Simulation summary

## Cs2Cd3Te4 (Ibam)
BEEF-vdW results
formation energy: -0.75 eV/atom

## rock-salt KBr
PBE+D3 results
volume: 35.4 Å³/atom
observed: volume 35.94 Å³/atom (diffraction)

## AlB2-type LuB$_{2}$
B3LYP results
lattice constant a: 3.251 Å
lattice constant c: 3.745 Å
observed: a = 3.246, c = 3.704 Å (hexagonal)

## Cs$_{4}$GeP$_{4}$Se$_{12}$ (Pca2$_{1}$, no. 29)
vdW-DF2 results
volume: 35.7 Å³/atom
observed: volume 32.01 Å³/atom (293 K, diffraction)

## Ti2SnC MAX phase (P63/mmc)
HSE06 results
isotropic shear modulus: 103 GPa
isotropic Young's modulus: 251 GPa
isotropic Poisson's ratio: 0.218
elastic constant C11: 291 GPa
elastic constant C12: 93.6 GPa
elastic constant C13: 69.8 GPa
observed: shear modulus 83.9 GPa, Young's modulus 207.4 GPa, Poisson's ratio 0.24

## GdRh (Pm-3m)
r2SCAN+rVV10 results
volume: 20.2 Å³/atom
observed: volume 20.27 Å³/atom (diffraction)

## Na$_{2}$O$_{2}$ (P-62m, no. 189)
PBEsol results
formation energy: -1.09 eV/atom
observed: formation enthalpy -510.9 kJ/mol (298 K)

## C15 Fe$_{2}$Zr (Fd-3m, no. 227)
RPBE results
net magnetic moment: 1.07 μB/atom
observed: saturation moment per atom 1.047 μB (4.2 K, saturation magnetization)

## hexagonal P$_{4}$O$_{10}$ (R3c, no. 161)
vdW-DF2 results
volume: 14.7 Å³/atom
observed: volume 14.48 Å³/atom (diffraction)

## rock-salt CsF (Fm-3m, no. 225)
revPBE results
formation energy: -2.54 eV/atom
observed: formation enthalpy -553.5 kJ/mol (cubic, 298 K)

## L21 InMnNi$_{2}$
r2SCAN+rVV10 results
formation energy: -0.22 eV/atom
observed: formation enthalpy -97.99 kJ/mol (298 K, direct reaction calorimetry)

## Ba3InS4Cl (I4/mcm)
PBE results
formation energy: -1.80 eV/atom